First-principles data

Q: What does PBEsol give for rhombohedral Br1 P1 Sb1 Tl1 [No. 160] (+1.6% biaxial strain in the (0001) plane)?
A: The unit-cell edge length a is 4.036 Å, the length of lattice vector c is 23.59 Å, the crystal density is 6.541 g/cm³, the mean nearest-neighbour (NN) spacing is 2.895 Å, the shortest center-to-vertex distance in the Tl coordination polyhedron is 3.108 Å and the largest Tl–ligand distance in the first coordination shell is 3.161 Å.

Q: What does PBEsol give for Li4AgInGe2 [R-3m]?
A: The unit-cell edge length a is 4.444 Å, the length of lattice vector c is 21.86 Å, the crystal density is 5.273 g/cm³ and the mean nearest-neighbour (NN) spacing is 2.668 Å.

Task: estimate the PBEsol result for rhombohedral Pb1 S1 Se1 Sn1 [No. 160].
Answer: unit-cell edge length a 4.188 Å, length of lattice vector c 20.52 Å, crystal density 6.984 g/cm³ and mean nearest-neighbour (NN) spacing 2.925 Å

Q: What does PBE+U give for rhombohedral F3 Mn3 O4 P1 [No. 146]?
A: The unit-cell edge length a is 12.94 Å and the length of lattice vector c is 4.162 Å.

Q: What does PBEsol give for rhombohedral B12 C2 Ga1 [No. 166]?
A: The unit-cell edge length a is 5.629 Å, the length of lattice vector c is 12.78 Å, the crystal density is 3.174 g/cm³ and the mean nearest-neighbour (NN) spacing is 1.685 Å.

Task: estimate the PBEsol result for a sheet of HfNbSeSTe2 (+4.8% uniaxial strain in its plane, at right angles to a shortest lattice vector).
Answer: unit-cell edge length a 7.089 Å, unit-cell edge length b 13.07 Å, mean nearest-neighbour (NN) spacing 2.638 Å, vertical distance between the top and bottom atoms 3.801 Å, shortest center-to-vertex distance in the Hf coordination polyhedron 2.549 Å and largest Hf–ligand distance in the first coordination shell 2.848 Å

Q: What does PBEsol give for Au3Cd2 [C2/m]?
A: The unit-cell edge length a is 9.142 Å, the unit-cell edge length b is 4.147 Å, the length of lattice vector c is 6.489 Å, the crystal density is 15.11 g/cm³, the mean nearest-neighbour (NN) spacing is 2.879 Å and the ∠(a, c) of the conventional cell is 133.2 degrees.

Task: estimate the r2SCAN result for orthorhombic Hf2 Mo1 N3 [No. 71] (at 12 GPa).
Answer: unit-cell edge length a 3.098 Å, unit-cell edge length b 4.407 Å, length of lattice vector c 9.392 Å, crystal density 12.82 g/cm³, mean nearest-neighbour (NN) spacing 2.177 Å and average distance from the Hf site to its 6 nearest neighbors 2.187 Å

Task: estimate the PBE+U result for monoclinic Cd2 Co1 Ge1 O5 [No. 4].
Answer: unit-cell edge length a 5.083 Å, unit-cell edge length b 6.884 Å, length of lattice vector c 6.932 Å and ∠(a, c) of the conventional cell 91.10 degrees

Q: What does r2SCAN give for SnSi5C3Ge3 [Cm]?
A: The unit-cell edge length a is 19.71 Å, the unit-cell edge length b is 3.137 Å, the length of lattice vector c is 6.177 Å, the crystal density is 4.471 g/cm³, the mean nearest-neighbour (NN) spacing is 2.045 Å and the ∠(a, c) of the conventional cell is 93.94 degrees.

Task: estimate the PBE result for monoclinic ordered Ge0.5Si0.5O2 [No. 14].
Answer: unit-cell edge length a 5.169 Å, unit-cell edge length b 4.368 Å, length of lattice vector c 5.168 Å, crystal density 5.143 g/cm³, mean nearest-neighbour (NN) spacing 1.797 Å and ∠(a, c) of the conventional cell 114.3 degrees

Task: estimate the PBE result for ScNbSi2 [Pmc21] (-1% biaxial strain in the (001) plane).
Answer: unit-cell edge length a 3.693 Å, unit-cell edge length b 5.132 Å, length of lattice vector c 6.846 Å, crystal density 4.968 g/cm³, mean nearest-neighbour (NN) spacing 2.533 Å and shortest center-to-vertex distance in the Si coordination polyhedron 2.412 Å

Task: estimate the PBEsol result for CuAu-ordered Ga0.5In0.5P [No. 115].
Answer: unit-cell edge length a 3.988 Å, length of lattice vector c 5.690 Å, crystal density 4.522 g/cm³ and mean nearest-neighbour (NN) spacing 2.417 Å

Q: What does r2SCAN give for quicklime (at 12 GPa)?
A: The unit-cell edge length a is 4.675 Å, the crystal density is 3.646 g/cm³, the mean nearest-neighbour (NN) spacing is 2.337 Å, the shortest center-to-vertex distance in the Ca coordination polyhedron is 2.337 Å, the largest Ca–ligand distance in the first coordination shell is 2.337 Å and the volume change is -8.148 %.
Experiment gives CaO (Fm-3m) at ambient pressure a density of 3.32 g/cm³ (theoretical density). Experiment gives CaO (face-centred cubic, Fm-3m) at ambient pressure a = 4.797 Å.

Task: estimate the PBEsol result for tetragonal As3 Ga1 In2 [No. 119] (+1.2% biaxial strain in the (001) plane).
Answer: unit-cell edge length a 4.254 Å, length of lattice vector c 17.65 Å, crystal density 5.448 g/cm³, mean nearest-neighbour (NN) spacing 2.566 Å, shortest center-to-vertex distance in the Ga coordination polyhedron 2.505 Å and largest Ga–ligand distance in the first coordination shell 2.505 Å

Task: estimate the PBE result for zeta′-Au5Sn (-1.5% uniaxial strain along [1-100]).
Answer: unit-cell edge length a 5.132 Å, length of lattice vector c 14.70 Å, crystal density 16.20 g/cm³, mean nearest-neighbour (NN) spacing 2.928 Å, shortest center-to-vertex distance in the Sn coordination polyhedron 2.944 Å and largest Sn–ligand distance in the first coordination shell 3.013 Å
In the lab, unstrained Au5Sn (ζ', hcp, R32) shows a density of 17.08 g/cm³. In the lab, unstrained Au5Sn (R32) shows a = 5.092, c = 14.333 Å (diffraction).

Q: What does PBE give for trigonal B1 Ga1 N1 P1 [No. 156] (at 5 GPa)?
A: The unit-cell edge length a is 3.175 Å, the length of lattice vector c is 5.345 Å, the crystal density is 4.467 g/cm³ and the mean nearest-neighbour (NN) spacing is 1.772 Å.

Task: estimate the PBEsol result for TiWN2 [Pmm2].
Answer: unit-cell edge length a 2.774 Å, unit-cell edge length b 2.845 Å, length of lattice vector c 4.918 Å, crystal density 11.11 g/cm³ and mean nearest-neighbour (NN) spacing 2.137 Å

Task: estimate the PBEsol result for rhombohedral Cd2 O1 Se1 [No. 166].
Answer: unit-cell edge length a 3.658 Å, length of lattice vector c 18.03 Å, crystal density 7.627 g/cm³ and mean nearest-neighbour (NN) spacing 2.524 Å

Q: What does rev-vdW-DF2 give for tetragonal Co1 O3 Sb1 [No. 99]?
A: The unit-cell edge length a is 3.645 Å, the length of lattice vector c is 4.728 Å, the crystal density is 6.046 g/cm³, the mean nearest-neighbour (NN) spacing is 1.933 Å, the shortest center-to-vertex distance in the O coordination polyhedron is 1.758 Å and the largest O–ligand distance in the first coordination shell is 2.202 Å.

Task: estimate the r2SCAN result for monoclinic ordered Mg0.5Zn0.5O [No. 12] (+1% uniaxial strain along [010]).
Answer: unit-cell edge length a 15.52 Å, unit-cell edge length b 3.028 Å, length of lattice vector c 5.169 Å, crystal density 5.283 g/cm³, mean nearest-neighbour (NN) spacing 2.105 Å and shortest center-to-vertex distance in the Zn coordination polyhedron 2.107 Å

Task: estimate the PBE result for orthorhombic Mo1 Nb3 W4 [No. 35] (+2% biaxial strain in the (001) plane).
Answer: unit-cell edge length a 3.276 Å, unit-cell edge length b 4.637 Å, length of lattice vector c 18.00 Å, crystal density 13.48 g/cm³, mean nearest-neighbour (NN) spacing 2.753 Å and shortest center-to-vertex distance in the W coordination polyhedron 2.711 Å

Task: estimate the PBE+D3(BJ) result for trigonal antimony triiodide (-0.5% biaxial strain in the (0001) plane).
Answer: unit-cell edge length a 7.356 Å, length of lattice vector c 20.55 Å, crystal density 5.199 g/cm³, mean nearest-neighbour (NN) spacing 3.016 Å, shortest center-to-vertex distance in the I coordination polyhedron 3.016 Å and largest I–ligand distance in the first coordination shell 3.047 Å
In experiments on unstrained SbI3 (DO5, R-3), a = 7.5, c = 20.93 Å. In experiments on unstrained SbI3 (hexagonal, R-3), the density is 4.85 g/cm³ (297 K).

Q: What does PBEsol give for RhCd2 [P4/mmm]?
A: The unit-cell edge length a is 4.517 Å, the length of lattice vector c is 2.999 Å, the crystal density is 8.897 g/cm³, the mean nearest-neighbour (NN) spacing is 2.711 Å, the shortest center-to-vertex distance in the Cd coordination polyhedron is 2.711 Å and the largest Cd–ligand distance in the first coordination shell is 3.194 Å.

Q: What does PBEsol give for orthorhombic Cu1 I1 In1 P1 [No. 24] (-1.5% biaxial strain in the (100) plane)?
A: The unit-cell edge length a is 5.857 Å, the unit-cell edge length b is 5.920 Å, the length of lattice vector c is 12.00 Å, the crystal density is 5.366 g/cm³, the mean nearest-neighbour (NN) spacing is 2.410 Å and the shortest center-to-vertex distance in the I coordination polyhedron is 2.697 Å.

Task: estimate the PBEsol result for a two-dimensional crystal of copper iodide.
Answer: unit-cell edge length a 4.068 Å, mean nearest-neighbour (NN) spacing 2.563 Å and vertical distance between the top and bottom atoms 3.782 Å

Task: estimate the PBE result for Ga8P7Sb [Cm].
Answer: unit-cell edge length a 26.87 Å, unit-cell edge length b 3.943 Å, length of lattice vector c 6.827 Å, crystal density 4.255 g/cm³, mean nearest-neighbour (NN) spacing 2.397 Å and ∠(a, c) of the conventional cell 104.7 degrees

Task: estimate the PBEsol result for orthorhombic Cu3 In5 Sb1 Sn3 [No. 38] (-0.8% uniaxial strain along [010]).
Answer: unit-cell edge length a 4.504 Å, unit-cell edge length b 9.225 Å, length of lattice vector c 13.44 Å, crystal density 7.392 g/cm³, mean nearest-neighbour (NN) spacing 2.729 Å and shortest center-to-vertex distance in the In coordination polyhedron 2.655 Å

Task: estimate the PBEsol result for tetragonal Al2 Cu1 Ir1 [No. 123] (at 8 GPa).
Answer: unit-cell edge length a 2.931 Å, length of lattice vector c 5.880 Å, crystal density 10.19 g/cm³, mean nearest-neighbour (NN) spacing 2.529 Å, shortest center-to-vertex distance in the Ir coordination polyhedron 2.564 Å and largest Ir–ligand distance in the first coordination shell 2.564 Å

Q: What does PBEsol give for orthorhombic Hf1 O6 Zr2 [No. 71] (at 3 GPa)?
A: The unit-cell edge length a is 3.559 Å, the unit-cell edge length b is 5.033 Å, the length of lattice vector c is 10.68 Å, the crystal density is 7.937 g/cm³, the mean nearest-neighbour (NN) spacing is 2.172 Å and the shortest center-to-vertex distance in the Zr coordination polyhedron is 2.183 Å.

Q: What does PBE give for tetragonal ordered Ge0.5Si0.5C [No. 115]?
A: The unit-cell edge length a is 3.177 Å, the length of lattice vector c is 4.486 Å, the crystal density is 4.574 g/cm³ and the mean nearest-neighbour (NN) spacing is 1.927 Å.

Task: estimate the PBEsol result for tetragonal ordered PbZr0.5Ti0.5O3 [No. 99].
Answer: unit-cell edge length a 5.634 Å, length of lattice vector c 4.263 Å, crystal density 7.968 g/cm³ and mean nearest-neighbour (NN) spacing 2.038 Å